With DFT-HSE06, we obtain for interstitial Mo in WMoS4 (space group Amm2) an E(2+/+) - E_VBM of 0.52 eV and an E_CBM - E(2+/+) of 1.01 eV.
Calculations on CaAgAs(10-10) covered by Sc3InN(100) with r²SCAN+rVV10 with HSE06 band edges (remark: this method failed a lab check: a barrier's change between two metals on one substrate) yield an n-type Schottky barrier of -0.15 eV and a p-type Schottky barrier of 0.21 eV.
Calculations on intermetallic VNi9Zn2 (space group P4/mmm) with r²SCAN with spin–orbit coupling yield a MCA constant of 0.11 MJ/m³, a MAE of 0.022 meV per magnetic atom, an anisotropy field B_a of 1.3 T, a magnetic hardness parameter √(K/(μ₀M_s²)) of 1.73 and a theoretical maximum energy product of 9 kJ/m³.
With r²SCAN with spin–orbit coupling, we obtain for intermetallic MnCoSn4 (space group I422) an orbital magnetic moment of manganese with spins along c of 0.025 μ_B and a local orbital moment on Mn for spin quantisation along the a axis of 0.032 μ_B.
With r²SCAN with HSE06 band edges, we obtain for vanadium replacing Mg in Ga2MgN4Si (space group I-42m) an E(3+/2+) - E_VBM of 0.40 eV.
With DFT-r2SCAN, we obtain for the 193Ir Mössbauer spectrum of intermetallic Co2Ir (space group P6/mmm) a quadrupolar splitting for Ir of -1.13 mm/s, a V_zz at the Ir nucleus of -7.31 ×10²¹ V/m² and an iridium electric field gradient (EFG) asymmetry parameter of 0.00.
Calculations on the P–As complex (P(C)–As(C)) in diamond (C) with DFT-HSE06 yield a net spin moment at charge +1 of 1 μ_B.
With r²SCAN+rVV10, we obtain for palladium vanadium telluride (Pd2VTe6) (space group C2/m) a magnitude of the V spin magnetic moment with spin-orbit coupling of 1.97 μ_B.
Calculations on intermetallic CoIr (space group Pmmn) with r²SCAN with spin–orbit coupling yield an orbital magnetic moment of iridium with spins along c of 0.008 μ_B, a Co orbital moment for magnetization along the b axis of 0.095 μ_B and an Ir orbital moment for magnetization along the b axis of 0.045 μ_B.
With G₀W₀@r²SCAN, plus r²SCAN's shift by spin-orbit coupling, we obtain for bismuth copper sulfide (BiCu3S3) (space group P212121) (at the r²SCAN equilibrium geometry) a calculated direct gap E_g^dir of 1.32 eV. In experiments on BiCu3S3 (P212121), the smallest direct gap is 1.18 eV (film, 80 K, optical absorption onset).
Calculations on Fe replacing Ca in strontium calcium oxide (Sr2CaO3) (space group P-3m1) (at the defect's most favorable μ limit) with r²SCAN with HSE06 band edges yield an E_f(q = +3, E_F = E_VBM) of -2.40 eV.
With DFT-HSE06, we obtain for Ge0.06Sb0.23Te0.227Se0.483 glass (remark: a learned potential made the glass) a calculated energy gap excluding band tails of 1.747 eV.
With r²SCAN with spin–orbit coupling, we obtain for Mn2Fe3Ga3 (space group Pmmm) a MCA constant of 0.91 MJ/m³, a MAE of 0.12 meV per magnetic atom, an anisotropy field B_a of 1.5 T, a magnetic hardness parameter √(K/(μ₀M_s²)) of 0.71 and a theoretical maximum energy product of 458 kJ/m³.
Calculations on potassium iron fluoride (K6FeF12) (space group R-3) with r²SCAN+U yield a K 3p orbital occupancy per atom of 6.0, an occupied K 3p band centre relative to the VBM of -10.47 eV, a Fe 3d orbital occupancy per atom of 5.5, an occupied Fe 3d band centre relative to the VBM of -4.85 eV, a F 2p orbital occupancy per atom of 5.6 and an occupied F 2p band centre relative to the VBM of -2.14 eV.
Calculations on TiCr3Ge2C2 (space group P3m1) with r²SCAN with spin–orbit coupling yield a MCA constant of -0.11 MJ/m³ and a MAE of -0.022 meV per magnetic atom.
Calculations on silver phosphide (AgP15) (space group P-1) with HSE06 with spin–orbit coupling yield an undoped Seebeck coefficient at 900 K of 63 μV K⁻¹.
Calculations on Rb3PmSb2Te6 (space group C2/m) with r²SCAN+rVV10 shifted to the HSE06 gap (remark: 4f levels left out) yield a 589 nm absorption coefficient due to k-conserving transitions of 4.7 per μm.
Calculations on GeRbSe3V (space group P21/m) with r²SCAN with spin–orbit coupling yield a MCA constant of 0.027 MJ/m³ and a MAE of 0.027 meV per magnetic atom.
Calculations on B2F2O3Pb (space group P31m) with GW (G₀W₀@r²SCAN) yield a calculated electronic band gap of 8.22 eV.
With r²SCAN with spin–orbit coupling, we obtain for Cr2RuRh (space group Cm) a MCA constant of 1.23 MJ/m³ and a MAE of 0.21 meV per magnetic atom.
Calculations on calcium copper antimonide (CaCu2Sb2) (space group I4/mmm) with DFT-r2SCAN yield a daylight transmittance of a 10 nm film of 30 %.
With r²SCAN+rVV10, we obtain for potassium gold arsenide (K5AuAs2) (space group P63/mmc) a V_zz at the Au nucleus of -56.3 ×10²¹ V/m², a gold electric field gradient (EFG) asymmetry parameter of 0.00, an Au NQCC (absolute value) of 744 MHz and a highest zero-field quadrupole resonance frequency of the Au nuclei of 372 MHz.
Calculations on N on O's site next to Si on Al's site in rhombohedral LaAlO3 (space group R-3c) with PBE0 (remark: N_O–Si_Al(+5) may not be converged) yield an E(5+/4+) - E_VBM of 0.58 eV.
Calculations on intermetallic CaMgIr4 (space group F-43m) with DFT-r2SCAN yield a V_zz at the Ir nucleus of -18.0 ×10²¹ V/m², an iridium electric field gradient (EFG) asymmetry parameter of 0.00, an Ir NQCC (absolute value) of 355 MHz and a highest zero-field quadrupole resonance frequency of the Ir nuclei of 177 MHz.
With r²SCAN+rVV10 with HSE06 band edges, we obtain for Fe on Ge's site in Ge4SeS3 (space group P-1) (site 2i at 0.38 0.25 0.88) (remark: further charges may be stable) a ZPL energy for hole capture by the -1 charge state of 1.12 eV, a Franck–Condon shift for hole capture at charge -1 of 0.24 eV, a mean phonon energy of the q → q + 1 hole-capture transition with q = -1 of 21 meV, a luminescence band maximum for radiative capture of a hole by the defect with charge -1 of 0.88 eV and an emission linewidth at 300 K for hole capture by the -1 charge state of 0.27 eV.
Calculations on strontium manganese nitride (SrMnN2) (space group Cmce) with r²SCAN with spin–orbit coupling yield a MCA constant of 0.096 MJ/m³ and a MAE of 0.034 meV per magnetic atom.
With r²SCAN with spin–orbit coupling, we obtain for scandium tungsten molybdenum oxide (ScWMoO6) (space group P-31c) a MCA constant of -0.31 MJ/m³ and a MAE of -0.20 meV per magnetic atom.
Calculations on tungsten rhodium iridium boride (W2RhIr2B5) (space group Imm2) with DFT-r2SCAN yield an Ir NQCC (absolute value) of 253 MHz and a highest zero-field quadrupole resonance frequency of the Ir nuclei of 131 MHz.
Calculations on O vacancy in La3BO3N2 (space group Pnma) (site 4c at 0.4 0.25 0.42, in the growth that favours it most) with r²SCAN with HSE06 band edges (remark: further charges may be stable) yield an E_f(q = 0, E_F = E_VBM) of 0.73 eV.
With r²SCAN+rVV10, we obtain for barium silver bismuth iodide (Ba6AgBi2I3) (space group C2/m) a DOS at E_F with SOC of 0.35 per eV per atom.
Calculations on n-type carriers in calcium gold antimonide (CaAuSb) (space group P63/mmc) with r²SCAN with spin–orbit coupling (remark: The undoped crystal's own electrons and holes change the coefficient by 10 μV/K or more up to 10²⁰ per cm³ at 300 K, up to 10²⁰ at 600 K and up to 10²¹ at 900 K, and the second set's often at heavier doping and lower temperature too. Those values, of which some even have their sign reversed, hang on the overlap, and on giving electrons and holes the same relaxation time. r2SCAN can close a real gap) yield a thermopower at 600 K for a doping level of 1e+18 cm⁻³ of 4 μV K⁻¹.
Calculations on strontium gold germanide (SrAuGe3) (space group I4mm) with DFT-r2SCAN yield an Au NQCC (absolute value) of 85.0 MHz and a highest zero-field quadrupole resonance frequency of the Au nuclei of 42.5 MHz.